[DFT-r2SCAN] Zr6C5N (space group C2/m), fixed Ti6C5N cell: density of states within about 0.4 eV of the Fermi level = 0.157 states/eV per atom
[DFT-PBE] Al2Cs2SO3 (space group R-3m): lattice constant a = 5.858 Å, lattice constant c = 17.06 Å, density = 3.929 g/cm³, mean distance to the nearest neighbour = 2.262 Å
[HSE06@PBE] MoWTe4 (space group Pmmn), +1.5% strain along the [001] axis, no transverse cell relaxation: calculated smallest direct gap = 1.304 eV
[DFT-r2SCAN] Mn3V4NaO12 (space group P-1): magnetic moment = 0.90 μB per atom
[DFT-PBEsol] PbLa2S4 (space group I-42d), +3% [110] uniaxial strain: calculated band gap = 2.02 eV
[WC] Sn5Li13 (space group P-3m1), at a pressure of 9 GPa: volume = 14.7 Å³ per atom; vs lab value: Sn5Li13 (P-3m1) at ambient pressure: volume = 18.20 Å³/atom (diffraction)
[DFT-r2SCAN] SnGe (space group Pmna), ε_biax = -0.5% in the (001) plane: volume = 28.5 Å³ per atom
[rVV10] Sn5Ge3O8 (space group Imm2): calculated band gap = 0.70 eV
[PET-OMat-S (machine-learned potential)] Ni2YSi2 (space group I4/mmm), +0.8% [100] uniaxial strain: volume = 15.0 Å³ per atom; vs lab value: unstrained Ni2YSi2 (I4/mmm): volume = 14.97 Å³/atom (diffraction)
[DFT-PBE] Co2RhTa (space group P4/mmm): resistivity times mean free path, ρλ (in the basal plane) = 10.21 10⁻¹⁶ Ω m², resistivity times mean free path, ρλ (along c) = 9.539 10⁻¹⁶ Ω m²
[PET-OMat-S (machine-learned potential)] B20 FeSi: shear modulus (Hill average) = 138.1 GPa, Young's modulus (Hill average) = 342.1 GPa, elastic constant C11 = 380.0 GPa, elastic constant C12 = 137.1 GPa, elastic constant C44 = 150.5 GPa, Poisson's ratio (Hill average) = 0.238; vs lab value: shear modulus = 116.5 GPa (ultrasonic interferometry with synchrotron X-rays), Young's modulus = 310 GPa, C11 = 316.7 GPa (single crystal, 300 K), C12 = 113 GPa (single crystal, 300 K), C44 = 139.2 GPa (single crystal, 6.5 K, ultrasonic pulse-echo)
[SevenNet-l3i5 (machine-learned potential)] ZrSiO4 (space group Cmmm): lowest optical phonon at the zone centre (negative if imaginary) = 158.0 cm⁻¹